Computed values

NbV2Ge6 (C222), -0.75% biaxial strain in the (010) plane; DFT (PBEsol); average volume per atom 15 Å^3/atom
Ti5Pb (Cmmm); SOGGA11; average volume per atom 19 Å^3/atom
ThSi2-type yttrium disilicide (I41/amd, no. 141), (001) plane strained biaxially by +2.4%; DFT (PBEsol); average volume per atom 19 Å^3/atom; vs observed: unstrained YSi2 (P6/mmm): volume 17.71 Å³/atom (diffraction)
α-Mg2V2O7 (P21/c), -2% uniaxial strain along [010]; DFT (PBEsol); average volume per atom 12 Å^3/atom; vs observed: unstrained Mg2V2O7 (P21/c): volume 11.74 Å³/atom (diffraction)